Calculations on trigonal ordered Sn₀.₁₂₅Si₀.₈₇₅C (P3m1, #156) (sheared by +3% between the [0001] and [1-100] axes) with GFN1-xTB (tight binding) yield a computed band gap of 1.94 eV.
With PBE0@PBE, we obtain for GaAl2P3 (Cm) (+3% uniaxial strain along [001]) a computed band gap of 2.88 eV.
With DFT (PBEsol), we obtain for BaAl2TiO6 (P4/mmm) a computed band gap of 0.42 eV.
Calculations on tetragonal BaPt₂S₃ (P4₁2₁2, #92) with HSE06@PBE yield a computed band gap of 1.94 eV.
Calculations on monoclinic Nb₂Se₅ (C2/m, #12) with HSE03 yield a computed band gap of 0.00 eV.
With DFT (PBE), we obtain for monoclinic PdNi₃Ge₂Si₂ (Pm, #6) (-3% axial strain along [100] at fixed cross-section) a computed band gap of 0.00 eV.
With DFT (PBEsol), we obtain for rhombohedral ScYO₃ (R-3c, #167) a computed band gap of 3.43 eV. When ScYO3 (phase not stated) is measured, the band gap is 5.8 eV (film, co-sputtered on Ge).
Calculations on hexagonal InS (P6₃/mmc, #194) (P63/mmc symmetry prior to optimization) with HSE06 hybrid DFT yield a computed band gap of 1.62 eV. As measured, InS (Pnnm) has a band gap of 1.9 eV (single crystal, 300 K, optical measurements).